formula, space group, case, method, remark, result, experimental value
Mn2MgLiGeAs, "P4mm, #99", -, "r2SCAN, at 300 K with vibrations", -, "mean atomic volume at T = 300 K (r²SCAN, lattice vibrations included) 17.73 Å³/atom", -
CdI2-type germanium(II) iodide, "P-3m1, #164", -, r2SCAN+rVV10, -, crystallographic density Dx 5.09 g cm⁻³; signed distance to the hull of all other phases (positive above) -42 meV/atom; E_coh 2.63 eV atom⁻¹, cohesive energy = 2.31 eV per atom (heats of formation)
PdCsTe, "Pnma, #62", -, PBEsol, -, enthalpy of formation -0.7 eV atom⁻¹, -
triclinic bismuth nickel oxide, -, temperature: 300, r2SCAN+U, without scattering by spins, "phonon thermal conductivity κph in the direction where it is highest, from the Boltzmann equation with r2SCAN+U at 300 K 3.90 W/mK; r2SCAN+U BTE mean phonon thermal conductivity at 300 K neglecting phonon-isotope scattering 3.22 W/mK; κL along a at 300 K (BTE, r2SCAN+U) 3.55 W/mK; b-axis κL at 300 K from the phonon BTE with r2SCAN+U 2.98 W/mK; κL along c at 300 K (r2SCAN+U, phonon BTE) 3.09 W/mK", -
FeDySi3, "I4mm, #107", -, r2SCAN, -, average volume per atom 16 Å³/atom, -
CuAu-ordered CuGaS2, P-4m2, (001) surface, r2SCAN, may be polar, γ_surf 1.5 J/m^2, -
Mo3Ga4Mn2BeZnO16, "P3m1, #156", temperature: 300, Boltzmann equation in r2SCAN, without scattering by spins, "isotropic average of the lattice thermal conductivity at 300 K at the r2SCAN level 10.7 W/mK; lattice thermal conductivity along the least conductive direction at 300 K (BTE, r2SCAN) 8.03 W/mK; anisotropy factor κ_lat(max)/κ_lat(min) at T = 300 K from the BTE with the r2SCAN meta-GGA 1.50", -
HgV2O6, Pbcn, -, r2SCAN+D4, -, average volume per atom 11 Å³/atom, HgV2O6 (Pbca): volume = 11.81 Å³/atom (diffraction)